Simulation summary

| Compound | Space group | System | Method | Remark | Theoretical band gap [eV] | measured |
|---|---|---|---|---|---|---|
| willemite-II silicon nitride | - | 4 GPa | DFT-PBEsol | - | 3.97 | Si3N4 (amorphous) at ambient pressure: band gap = 5.0 eV (approximate value) |
| BiSbSe3 | Cc | - | mBJ | - | 0.59 | - |
| Al12MoTaTi2 | #123 | - | r2SCAN+rVV10 | - | 0.00 | - |
| Al2BiO6Sc | #146 | - | GLLB-SC | - | 5.17 | - |
| ilmenite-type zinc metastannate | - | - | DFT-r2SCAN | - | 2.16 | band gap = 3.7 eV (powder, optical absorption) |
| YSc2N3 | Cmcm | -2.25% uniaxial strain along [010] | DFT-HSE06 | - | 1.54 | - |
| GeSi | #166 | +2% [11-20] uniaxial strain, lateral dimensions fixed | DFT-PBE | - | 0.29 | Si0.5Ge0.5 (alloy, amorphous): optical gap = 1.45 eV (film, hydrogenated a-Si,Ge:H, about 50 at.% Ge, glow discharge, Tauc plot) |
| Al4SSe3 | #156 | with the lattice vectors of Ga4Se3S | DFT-HSE06 | - | 1.74 | - |
| NbReS2Se2 | #8 | - | rev-vdW-DF2 | - | 0.50 | - |
| CrB (chromium monoboride) | #62 | - | MS2 | - | 0.00 | CrB (orthorhombic, Bf type, Cmcm): band gap = 0 eV (metallic, no gap) |
| BP2Sc | #164 | -0.75% uniaxial strain parallel to [0001] | PBE+D3(BJ) | - | 0.00 | - |
| MoSe8W3 | #187 | - | LAK | - | 1.09 | - |
| B8Ta3V3 | #8 | ε_biax = -1.2% in the (001) plane | DFT-r2SCAN | - | 0.00 | - |
| F2HP | #19 | - | HSE06@PBE | - | 4.22 | - |
| F7HMgSr3 | #38 | - | HSE06@PBE | - | 5.49 | - |
| cubic yttrium oxide | #206 | - | DFT-PBEsol | - | 4.11 | band gap = 5.6 eV (approximate) |
| InTlNSb | P3m1 | - | r2SCAN+rVV10 | - | 0.00 | - |
| AlIn2P3 | #156 | +1.6% [0001] uniaxial strain, lateral dimensions fixed | GLLB-SC | - | 1.91 | - |
| Mg2STe | #156 | - | r2SCAN0 | - | 3.40 | - |
| I4PbSn | #10 | - | DFT-r2SCAN | - | 2.25 | - |
| N4Nb3Ta | #187 | ε_biax = +1% in the (10-10) plane | DFT-PBEsol | - | 0.00 | - |
| Li4In3GaSe8 | R3m | - | DFT-PBE | doubtful: the gap is so narrow that the bands may be crossed or inverted | 0.13 | - |
| Nb2O9Sr3Ti | #164 | -0.75% uniaxial strain parallel to [0001] | DFT-PBEsol | - | 0.00 | - |
| chalcopyrite magnesium silicon phosphide | - | - | DFT-PBEsol | - | 1.15 | band gap = 2.34 eV (chalcopyrite, UV-vis-NIR transmittance) |